Computed values

According to rSCAN, Hf2Se3Te [P-3m1] has a DOS within ~0.4 eV of EF of 0.142 states/eV per atom.

At the r2SCAN meta-GGA level, ZrHfAl4C5 [R3m] (-1% biaxial strain in the (11-20) plane) shows a DOS within ~0.4 eV of EF of 0.136 states/eV per atom.

According to PW91, Si8C5Ge3 [Pm] (at 5 GPa) has a DOS within ~0.4 eV of EF of 0.180 states/eV per atom.

According to DFT (PBEsol), PVO4 [Cmmm] (+1.2% biaxial strain in the (001) plane) has a DOS within ~0.4 eV of EF of 0.373 states/eV per atom, a largest atomic spin magnetic moment of 1.046 μB, a strain energy of 4.089 meV atom⁻¹ and a mean in-plane normal stress in the tension-positive convention of 6.053 GPa. Experimentally, PVO4 (Cmcm) has an ordered moment of 0.8 μB (for V, at 2 K, by neutron diffraction, on a powder).